First-principles data

## VRhGe (F-43m, No. 216), with the lattice vectors of VCoGe
CAM-B3LYP results
theoretical minimum direct energy gap: 4.478 eV

## Na3LiSr2O4 (Cm), +2% biaxial strain in the (100) plane, other dimensions held
DFT (PBEsol) results
theoretical minimum direct energy gap: 2.650 eV

## ScAgSe<sub>2</sub> (R3m, No. 160)
B3LYP results
theoretical minimum direct energy gap: 2.788 eV

## RbNaS (P-6m2, No. 187)
r2SCANh results
theoretical minimum direct energy gap: 2.916 eV

## orthorhombic lanthanum lutetium oxide, -1% uniaxial strain parallel to [100]
hybrid DFT (HSE06) results
theoretical minimum direct energy gap: 6.356 eV
experimental value: LaLuO3 (Pnma): optical gap = 5.6 eV (at an unstated temperature, on a single crystal)

## CaIn<sub>2</sub>O<sub>4</sub> (calcium indate) (Fd-3m, No. 227)
WC results
theoretical minimum direct energy gap: 2.072 eV
experimental value: CaIn2O4 (Pnma): band gap = 3.2 eV (powder, approximate, RuO2-loaded photocatalyst)

## NaGaS2 (P-3m1)
hybrid DFT (HSE06) results
theoretical minimum direct energy gap: 2.987 eV

## PbTi<sub>2</sub>O<sub>5</sub> (C2, No. 5)
hybrid DFT (HSE06) results
theoretical minimum direct energy gap: 3.942 eV

## Cs<sub>2</sub>AgAuTiS<sub>4</sub> (C222, No. 21), 1.5 GPa
DFT (r2SCAN) results
theoretical minimum direct energy gap: 2.027 eV

## Pb<sub>4</sub>SSe<sub>2</sub>Te (P2/m, No. 10), biaxial ε<sub>∥</sub> = +0.8%, (001) plane
HISS+SOC results
remark: doubtful: the gap is so narrow that the bands may be crossed or inverted
theoretical minimum direct energy gap: 0.126 eV

## α-silver gallium oxide (R-3m, No. 166), sheared by +2.25% between the [1-100] and [11-20] axes
evGW@r2SCAN results
theoretical minimum direct energy gap: 3.769 eV
experimental value: unstrained AgGaO2 (β, Pna21): band gap = 2.1 eV

## cubic boron arsenide, uniaxial [001] strain of +2%, laterally clamped
hybrid DFT (HSE06) results
theoretical minimum direct energy gap: 3.990 eV
experimental value: unstrained BAs (zinc blende, F-43m): smallest direct gap = 4.12 eV (300 K, spectroscopic ellipsometry)

## K<sub>2</sub>Li<sub>2</sub>SnTe<sub>4</sub> (C222, No. 21)
r2SCAN+D3(BJ)-ATM results
theoretical minimum direct energy gap: 1.271 eV

## PbCl<sub>4</sub> (lead tetrachloride) (C2/c, No. 15)
HSE06+D3(BJ) results
theoretical minimum direct energy gap: 3.194 eV

## CSe (Pnma, No. 62), 0.5 GPa
DD-r2SCANH results
theoretical minimum direct energy gap: 4.218 eV

## Al<sub>4</sub>NPAs<sub>2</sub> (P-42m, No. 111), biaxial ε<sub>∥</sub> = +1%, (001) plane
hybrid DFT (HSE06) results
theoretical minimum direct energy gap: 0.781 eV
energy relative to the unstrained structure: 1.754 meV/atom
average in-plane normal stress (+ tensile, − compressive): 1.512 GPa